DFT results

As substituting for Se (next to 3 W) in MoWSe4 (P-6m2) (1 in 16) was studied in optB88-vdW, where its calculated maximum gap around the Fermi energy equals 0.482 eV and its calculated ε(lowest unoccupied) − ε(highest occupied) equals 0.000 eV. In the lab, Mo0.5W0.5Se2 (monolayer, P63/mmc) shows an optical gap of 1.65 eV (monolayer, 12 K, photoluminescence).